YNi2Ge2 [P4/nmm] by hybrid DFT (HSE06) => heat of formation -0.75 eV atom⁻¹
MgZnC [#129], 1/1 superlattice by DFT (LDA) => heat of formation 0.43 eV atom⁻¹
MnFeNi4Ga2 [#123] by DFT-PBEsol => heat of formation -0.26 eV atom⁻¹
AgGa3AsPSe2 [#25], 3/3 superlattice by PET-MAD-S 1.6 (machine-learned potential) => heat of formation -0.49 eV atom⁻¹
RhPt2 [#139] by RPA@PBEsol (remark: doubtful: it includes the strain energy of another functional's geometry) => heat of formation -0.02 eV atom⁻¹
ferroelectric LiTaO3 [R3c] by SevenNet-l3i5 (machine-learned potential) => heat of formation -2.71 eV atom⁻¹; vs observed: formation enthalpy = -1419.2 kJ/mol (hexagonal, 298 K)
HgP2 [P63/mmc] by DFT (r2SCAN) (remark: doubtful: it includes the strain energy of another functional's geometry) => heat of formation 0.05 eV atom⁻¹
BaIrS2 [#63] by DFT (LDA) (remark: doubtful: it includes the strain energy of another functional's geometry) => heat of formation -1.18 eV atom⁻¹
Be4IrAl [#216] by DFT (LDA) (remark: doubtful: it includes the strain energy of another functional's geometry) => heat of formation -0.58 eV atom⁻¹
LaNi [#194] by WC (remark: doubtful: it includes the strain energy of another functional's geometry) => heat of formation -0.12 eV atom⁻¹; vs observed: LaNi (Cmcm): formation enthalpy = -49.6 kJ/mol (298 K, high temperature calorimetry)
La2Lu2Si2O [#139] by DFT-PBEsol => heat of formation -1.38 eV atom⁻¹
CsNiS2 [R-3m] by WC (remark: doubtful: it includes the strain energy of another functional's geometry) => heat of formation -0.59 eV atom⁻¹
MgCdScN [#13], 2/2 superlattice by DFT (r2SCAN) => heat of formation -0.05 eV atom⁻¹
KFeO3 [Pm-3m] by DFT-PBEsol => heat of formation -1.19 eV atom⁻¹
Ti2Fe4AlGa [#51], 2/2 superlattice by DFT-PBEsol => heat of formation -0.41 eV atom⁻¹
IrIn2Sn2 [#41], 1/1 superlattice by PET-MAD-S 1.6 (machine-learned potential) => heat of formation -0.19 eV atom⁻¹
MgZrCo2Ni2 [Imm2], 1 + 1 superlattice by hybrid DFT (HSE06) (remark: doubtful: it includes the strain energy of another functional's geometry) => heat of formation -0.25 eV atom⁻¹
Sr2FeCuO4 [#12], 2/2 superlattice by hybrid DFT (HSE06) (remark: not the ground state; doubtful: it includes the strain energy of another functional's geometry) => heat of formation -1.98 eV atom⁻¹
Heusler TiCo2Sn [Fm-3m] by DFT-PBEsol => heat of formation -0.42 eV atom⁻¹; vs observed: formation enthalpy = -154 kJ/mol, or -0.398 eV/atom (powder, 298 K, high-temperature direct synthesis calorimetry)
Cr3Mo3Si2 [#155], 1/1 superlattice by hybrid DFT (HSE06) (remark: doubtful: it includes the strain energy of another functional's geometry) => heat of formation 0.12 eV atom⁻¹
RhIn2 [#123] by RPA@r²SCAN => heat of formation -0.36 eV atom⁻¹
K2ScInO4 [P-6m2], 2 + 2 superlattice by DFT (r2SCAN) => heat of formation -2.45 eV atom⁻¹
Rb2Pt3S4 [#69] by DFT (r2SCAN) => heat of formation -0.86 eV atom⁻¹
PrSCl [#129] by DFT (r2SCAN) => heat of formation -2.56 eV atom⁻¹